DFT results

With r2SCAN meta-GGA, we obtain for Hf3N (P6322) a calculated E_gap of 0.00 eV.
With r2SCAN meta-GGA, we obtain for L12 Ni₃Ga an incompressibility of 203 GPa.
With r2SCAN+rVV10, we obtain for CsZn4As3 (P4/mmm) a mean atomic volume of 22.7 Å³/atom. As measured, it has a volume of 23.08 Å³/atom (200 K, diffraction).
Calculations on Sc3Ir2 (P-3m1) with Meep, on r2SCAN yield a wire-grid PER at 193 nm of 15.9 dB and a pass-axis transmittance of the wire grid at 193 nm of 31 %.